First-principles data

BiSSbTe2 (R3m) by r2SCAN+rVV10 => enthalpy of formation -0.3 eV atom⁻¹
Bi3InS6 (P2_1/m), without spin polarization by r2SCAN+rVV10 => enthalpy of formation -0.5 eV atom⁻¹
BiSb3Te3 (R-3m) by r2SCAN+rVV10 => enthalpy of formation -0.1 eV atom⁻¹
spinel CdO4Rh2 by r2SCANh => enthalpy of formation -1.1 eV atom⁻¹
ordered MgSe0.5S0.5 (R3m) by r2SCAN meta-GGA => enthalpy of formation -1.5 eV atom⁻¹
Cs3LaO6Sb2 (P-3m1) by r2SCAN+rVV10 => enthalpy of formation -2.2 eV atom⁻¹
O7Ti2Zn3 (Cmc2_1) by r2SCAN+rVV10 => enthalpy of formation -2.5 eV atom⁻¹
La3NSi (Pnma) by r2SCAN+rVV10 => enthalpy of formation -1.0 eV atom⁻¹
rock-salt ScAs (Fm-3m) by r2SCAN meta-GGA => enthalpy of formation -1.6 eV atom⁻¹ [measured: formation enthalpy = -268 kJ/mol (298 K, thermochemical tables)]
Te3Y (Cmcm) by rev-vdW-DF2 => enthalpy of formation -1.0 eV atom⁻¹
B4Ti3 (Immm) by r2SCAN meta-GGA => enthalpy of formation -1.0 eV atom⁻¹
Pt2Cu3 (R-3m) by r2SCAN meta-GGA => enthalpy of formation -0.1 eV atom⁻¹
Gd2Se5Sn (Pbam) by r2SCAN+rVV10 => enthalpy of formation -1.5 eV atom⁻¹
HfCrSi (Pnma) by GGA-PBEsol => enthalpy of formation -0.6 eV atom⁻¹
LiTh2S3 (P-3m1) by r2SCAN meta-GGA => enthalpy of formation -2.0 eV atom⁻¹
SiSeS (P21/c) by vdW-DF-cx => enthalpy of formation -0.5 eV atom⁻¹
B27 BHf by r2SCAN meta-GGA => enthalpy of formation -0.8 eV atom⁻¹ [measured: BHf (phase not stated): formation enthalpy = -47 kcal/mol (298 K)]
CdF6Ir (R-3) by r2SCAN meta-GGA => enthalpy of formation -2.0 eV atom⁻¹
Ba2Cu2S3 (C2/m) by HSE06 hybrid DFT => enthalpy of formation -1.4 eV atom⁻¹
F2MgMn2O8P2 (P-1) by r2SCAN+U => enthalpy of formation -2.6 eV atom⁻¹
Re2N (P63/mmc) by rev-vdW-DF2 => enthalpy of formation -0.1 eV atom⁻¹ [measured: Re2N (phase not stated): formation enthalpy = 4.1 kJ/mol (298 K)]
AgNa3O2 (Ibam) by r2SCAN+rVV10 => enthalpy of formation -1.2 eV atom⁻¹
RhTe2Th3 (C2/m) by r2SCAN+rVV10 => enthalpy of formation -1.2 eV atom⁻¹
C1b MnNiSb by r2SCAN meta-GGA => enthalpy of formation -0.4 eV atom⁻¹